* Ca3Li4Si2N6 [C2/m]: an estimate of Ce³⁺'s light (r²SCAN+U ΔSCF and a learned potential's force constants) estimated Ce³⁺ Stokes shift 0.21 eV, estimated FWHM of each of the two Ce³⁺ emission bands at 300 K 200 meV